DFT results

Ag7In [Fm-3m] was studied in revTPSS, where its energy of formation equals -0.04 eV/atom. Within HISS, Sc2Y2Se3S [No. 6] is found to have a density of states within about 0.2 eV of the Fermi level of 0.104 states/eV per atom. Within r²SCAN, YSi2 [P6/mmm] (+1.2% uniaxial strain along [1-100]) is found to have a lowest optical phonon at the zone centre (negative if imaginary) of 127.3 cm⁻¹. As measured, IrO2 (P42/mnm) has a volume of 10.68 Å³/atom (diffraction). Within r²SCAN, rutile iridium(IV) oxide is found to have a volume of 10.6 Å³/atom. Au2RuBr6 [R-3] was studied in PBE0, where its largest spin moment on one atom equals 0.781 μB. Within r²SCAN, NbRuCo2 [P4/mmm] (remark: without LO-TO splitting) is found to have a top optical phonon of 236 cm-1. Within PBEsol, AuMoZr2 [No. 225] is found to have a density of states within about 0.2 eV of the Fermi level of 0.779 states/eV per atom, a mean Fermi velocity of 4.275 10⁵ m/s, a shear modulus (Hill average) of 52.67 GPa, a Young's modulus (Hill average) of 142.6 GPa, an elastic constant C11 of 210.8 GPa and an elastic constant C12 of 138.8 GPa. FeGaCu2Te4 [No. 82] was studied in WC, where its density of states within about 0.2 eV of the Fermi level equals 0.593 states/eV per atom, its spin polarisation near the Fermi level equals -25.98 % and its largest spin moment on one atom equals 3.071 μB.